Simulation summary

When monoclinic BrCl3Fr6H2 (Cm) is calculated with GGA-PBEsol, the shear modulus (Hill average) is 5.86 GPa, the Young's modulus (Hill average) is 14.98 GPa, the highest zone-centre vibration of the computed cell is 543.0 cm⁻¹, the energy of mixing from Fr3HCl2 and Fr3HBr2 in the P-3m1 structure is 1.221 meV/atom, the Poisson's ratio (Hill average) is 0.279 and the longitudinal speed of sound in a polycrystal is 1.925 km/s. When antiperovskite InNTi3 (+2% biaxial strain in the (001) plane, other dimensions held) is calculated with GGA-PBEsol (remark: without LO-TO splitting), the top optical phonon is 578 cm⁻¹. We ran GGA-PBEsol on orthorhombic O8SnV3 (Immm) (remark: doubtful: the cell and its end members may not have kept one structure) and found that its energy of mixing from SnO2 and VO2 in the P42/mnm structure is 60.70 meV/atom. When 2H-YCuO2 (P63/mmc) (-1% biaxial strain in the (0001) plane) is calculated with r²SCAN, the strain normal to the (0001) plane is 0.651 %. We ran HSE06 on tetragonal BIrMgNi2 (P4/mmm) and found that its density of states within about 0.2 eV of the Fermi level is 0.113 states/eV per atom, its shear modulus (Hill average) is 91.32 GPa, its Young's modulus (Hill average) is 235.7 GPa, its elastic constant C11 is 336.2 GPa, its elastic constant C12 is 79.21 GPa and its elastic constant C13 is 95.39 GPa. When tetragonal N7Sc6Y (I4/mmm) is calculated with LDA, the calculated band gap is 0.00 eV. We ran PET-OMat-S (machine-learned potential) on tetragonal Ni3WZn2 (P4/mmm) and found that its energy of formation is -0.16 eV per atom. We ran GGA-PBEsol on trigonal ordered Cd0.125Zn0.875Te (P3m1) and found that its bulk modulus is 48 GPa. When orthorhombic CuPtRh2 (Cmmm) is calculated with r²SCAN (remark: without LO-TO splitting), the top optical phonon is 248 cm⁻¹. When MgV2O6 (C2/m) is calculated with r²SCANh, the calculated smallest direct gap is 4.053 eV. We ran GGA-PBEsol on NiRhAl2 (P4/mmm) and found that its density of states within about 0.2 eV of the Fermi level is 0.548 states/eV per atom and its mean Fermi velocity is 4.774 10⁵ m/s. When tetragonal AgGeO4Sc (I-4) is calculated with DD-RSH-CAM, the calculated band gap is 5.71 eV. We ran GGA-PBEsol on orthorhombic C4V3 (Immm) (on the lattice of V3B4) and found that its lowest optical phonon at the zone centre (negative if imaginary) is 115.4 cm⁻¹. When tetragonal AgAuInPt (P4_2/mmc) is calculated with r²SCAN, the density of states within about 0.2 eV of the Fermi level is 0.334 states/eV per atom. When In2Ga2NAs3 (Cm) is calculated with PET-OMAD-S (machine-learned potential), the lowest optical phonon at the zone centre (negative if imaginary) is 40.34 cm⁻¹. When Pb2SnS2Se (P3m1) is calculated with GGA-PBEsol (remark: without LO-TO splitting), the top optical phonon is 229 cm⁻¹. We ran r²SCAN+D4 on InAsS4 (I-4) and found that its mean electron mass is 0.84 electron masses. We ran r²SCAN on Na3Ca3P2Sb (P-62m) and found that its mean electron mass is 0.27 electron masses. We ran r²SCAN on orthorhombic CSi11 (Pmm2) and found that its volume is 18.2 Å³ per atom. We ran MS-B86bl on tetragonal Ga2GdIr2 (I4/mmm) (+2% uniaxial strain along [001]) and found that its density of states within about 0.2 eV of the Fermi level is 0.511 states/eV per atom, its spin polarisation near the Fermi level is -8.43 %, its largest spin moment on one atom is 6.893 μB, its energy relative to the unstrained cell is 2.547 meV/atom and its uniaxial stress, positive in tension is 2.255 GPa. When orthorhombic GePdSiTi (Pmn2_1) is calculated with GGA-PBEsol (remark: without LO-TO splitting), the top optical phonon is 370 cm⁻¹. When orthorhombic AsGaMg2N4 (Pmn2_1) is calculated with r²SCAN, the density is 4.396 g/cm³, the mean distance to the nearest neighbour is 1.877 Å, the lattice constant a is 6.317 Å, the lattice constant b is 5.747 Å, the lattice constant c is 5.189 Å and the mean distance from As to its 4 nearest neighbours is 1.807 Å. When BaSr2Ca2Mg (I-4m2) is calculated with MACE-MPA-0 (machine-learned potential), the volume is 46.0 Å³ per atom. We ran PET-MAD-S 1.6 (machine-learned potential) on orthorhombic ordered AlSe0.5S0.5 (Pmn2_1) and found that its volume is 24.5 Å³ per atom. We ran GGA-PBEsol on BeCd4SeTe4 (R3m) and found that its volume is 30.5 Å³ per atom. When zinc-blende AsGa (F-43m) (+3% uniaxial strain along [001]) is calculated with BLYP, the volume is 25.9 Å³ per atom. When unstrained AsGa (F-43m) is measured, the volume is 22.59 Å³/atom (diffraction). When Be2TeO (P-4m2) is calculated with r²SCAN, the density is 4.943 g/cm³, the mean distance to the nearest neighbour is 1.977 Å, the mean distance from Te to its 4 nearest neighbours is 2.355 Å and the mean distance from O to its 4 nearest neighbours is 1.850 Å. We ran vdW-DF-C09 on Ba3Sr5Ge16 (Pm) (remark: doubtful: it includes the strain energy of another functional's geometry) and found that its energy of formation is -0.61 eV per atom. When HfZrTiTeSe5 (P1) is calculated with r²SCAN+D3(BJ), the lowest optical phonon at the zone centre (negative if imaginary) is 61.07 cm⁻¹. When orthorhombic BiCsLi2 (Pmmn) is calculated with LDA (remark: doubtful), the hole mass (harmonic mean over directions) is 0.210 m_e. We ran PBEsol on HSE06 bands + spin-orbit coupling on rhombohedral ordered CaS0.5Se0.5 (R-3m) and found that its hole mobility at 300 K (in the basal plane) is 43.64 cm²/(V s), its hole mobility at 300 K (along c) is 25.21 cm²/(V s), its hole mobility at 300 K (along the stress) is 25.21 cm²/(V s) and its hole mobility at 300 K (across the stress, on average) is 43.64 cm²/(V s). We ran Tersoff (force field) on trigonal GeSi2 (P3m1) (+2.4% uniaxial strain along [0001], other dimensions held) and found that its energy relative to the unstrained cell is 6.605 meV/atom and its uniaxial stress, positive in tension is 4.163 GPa.